Simulation summary

At the r²SCAN level, CuGeO3 [P2_1/c, monoclinic] (remark: without LO-TO splitting) shows a maximum zone-center phonon frequency (no LO-TO splitting) of 771 cm^-1. In experiments on CuGeO3 (orthorhombic, Pmma), the highest zone-centre phonon is 880 cm⁻¹ (powder, 300 K, FT-Raman spectroscopy).

According to r2SCAN+U, SnFe2LaO6 [P1, triclinic] (remark: without LO-TO splitting) has a maximum zone-center phonon frequency (no LO-TO splitting) of 623 cm^-1.

At the r2SCAN+U+rVV10 level, VRbBr3 [P6_3/mmc, hexagonal] (remark: without LO-TO splitting) shows a maximum zone-center phonon frequency (no LO-TO splitting) of 257 cm^-1.

According to r²SCAN, B8O [Cm] (remark: without LO-TO splitting) has a maximum zone-center phonon frequency (no LO-TO splitting) of 1172 cm^-1.

At the r²SCAN level, HfCrCuS4 [Imma, orthorhombic] (remark: without LO-TO splitting) shows a maximum zone-center phonon frequency (no LO-TO splitting) of 396 cm^-1.

According to r2SCAN+rVV10, SnSO4 [Pnma, orthorhombic] (remark: without LO-TO splitting) has a maximum zone-center phonon frequency (no LO-TO splitting) of 1240 cm^-1.

According to r²SCAN, Ru2MgSrO8 [P-3m1, trigonal] (remark: has imaginary modes; without LO-TO splitting) has a maximum zone-center phonon frequency (no LO-TO splitting) of 908 cm^-1.

According to r2SCAN+rVV10, NiPtS4 [P2/m] (remark: without LO-TO splitting) has a maximum zone-center phonon frequency (no LO-TO splitting) of 370 cm^-1.

According to r2SCAN+rVV10, SnAu2BaSe4 [C222_1, orthorhombic] (remark: without LO-TO splitting) has a maximum zone-center phonon frequency (no LO-TO splitting) of 234 cm^-1.

At the r2SCAN+U+rVV10 level, VOBr2 [Immm, orthorhombic] (remark: has imaginary modes; without LO-TO splitting) shows a maximum zone-center phonon frequency (no LO-TO splitting) of 340 cm^-1.

According to r2SCAN+rVV10, GaZn2CuTe4 [I-42m, tetragonal] (remark: without LO-TO splitting) has a maximum zone-center phonon frequency (no LO-TO splitting) of 205 cm^-1.

At the r²SCAN level, Mn5MgSe6 [C2/m, monoclinic] (remark: without LO-TO splitting) shows a maximum zone-center phonon frequency (no LO-TO splitting) of 239 cm^-1.

At the r²SCAN level, B2AsP [P-4m2] (remark: without LO-TO splitting) shows a maximum zone-center phonon frequency (no LO-TO splitting) of 765 cm^-1.

According to r2SCAN+rVV10, rock-salt RbCl [Fm-3m] (remark: without LO-TO splitting) has a maximum zone-center phonon frequency (no LO-TO splitting) of 127 cm^-1. Measurements on RbCl (Fm-3m) find a highest zone-centre phonon of 118 cm⁻¹ (film, far-infrared transmission).

At the r2SCAN+rVV10 level, Be2(BO3)(OH)·H2O [P1, triclinic] (remark: without LO-TO splitting) shows a maximum zone-center phonon frequency (no LO-TO splitting) of 3616 cm^-1.

According to r²SCAN, In2Ba [Imma, orthorhombic] (remark: without LO-TO splitting) has a maximum zone-center phonon frequency (no LO-TO splitting) of 137 cm^-1.

According to r²SCAN, Al3La4O10 [I4/mmm, tetragonal] (remark: has imaginary modes; without LO-TO splitting) has a maximum zone-center phonon frequency (no LO-TO splitting) of 669 cm^-1.

According to r²SCAN, CaNa2P4O12 [P4/nbm, tetragonal] (remark: without LO-TO splitting) has a maximum zone-center phonon frequency (no LO-TO splitting) of 1277 cm^-1.

According to r²SCAN, alpha-Sr3P2O8 [R-3m, rhombohedral] (remark: without LO-TO splitting) has a maximum zone-center phonon frequency (no LO-TO splitting) of 1071 cm^-1. As measured, it has a highest zone-centre phonon of 1071 cm⁻¹ (powder, Raman).

At the r²SCAN level, NbYBa2O6 [I4/m, tetragonal] (remark: without LO-TO splitting) shows a maximum zone-center phonon frequency (no LO-TO splitting) of 795 cm^-1. In experiments on NbYBa2O6 (Fm-3m), the highest zone-centre phonon is 806 cm⁻¹ (powder, Raman).

According to r²SCAN, RhSrBaO3 [C2/m, monoclinic] (remark: without LO-TO splitting) has a maximum zone-center phonon frequency (no LO-TO splitting) of 662 cm^-1.

According to r²SCAN, NbO2 [P2_1/c, monoclinic] (remark: without LO-TO splitting) has a maximum zone-center phonon frequency (no LO-TO splitting) of 623 cm^-1.

According to r²SCAN, Rb3SiF7 [P4/mbm, tetragonal] (remark: has imaginary modes; without LO-TO splitting) has a maximum zone-center phonon frequency (no LO-TO splitting) of 763 cm^-1.

According to r²SCAN, GaCa2GeN [P2_1/m, monoclinic] (remark: without LO-TO splitting) has a maximum zone-center phonon frequency (no LO-TO splitting) of 662 cm^-1.

At the r²SCAN level, PdSeO4 [C2/c, monoclinic] (remark: without LO-TO splitting) shows a maximum zone-center phonon frequency (no LO-TO splitting) of 852 cm^-1.

According to r2SCAN+rVV10, RhTb7Br12 [R-3, rhombohedral] (remark: has imaginary modes; without LO-TO splitting) has a maximum zone-center phonon frequency (no LO-TO splitting) of 222 cm^-1.

At the r2SCAN+U level, VNb6Tl2Cl18 [R-3, rhombohedral] (remark: without LO-TO splitting) shows a maximum zone-center phonon frequency (no LO-TO splitting) of 367 cm^-1.

At the r2SCAN+rVV10 level, TaCu3Te3Se [R3m, rhombohedral] (remark: without LO-TO splitting) shows a maximum zone-center phonon frequency (no LO-TO splitting) of 268 cm^-1.

According to r²SCAN, CdAl4As4Se [R3m] (remark: without LO-TO splitting) has a maximum zone-center phonon frequency (no LO-TO splitting) of 392 cm^-1.

According to r²SCAN, SmKHP3O10 [P-1, triclinic] (remark: without LO-TO splitting) has a maximum zone-center phonon frequency (no LO-TO splitting) of 2799 cm^-1.

At the r2SCAN+U level, Mn2OF3 [Imma, orthorhombic] (remark: without LO-TO splitting) shows a maximum zone-center phonon frequency (no LO-TO splitting) of 594 cm^-1.

At the r²SCAN level, Ga2GeO5 [Pnnm, orthorhombic] (remark: without LO-TO splitting) shows a maximum zone-center phonon frequency (no LO-TO splitting) of 948 cm^-1.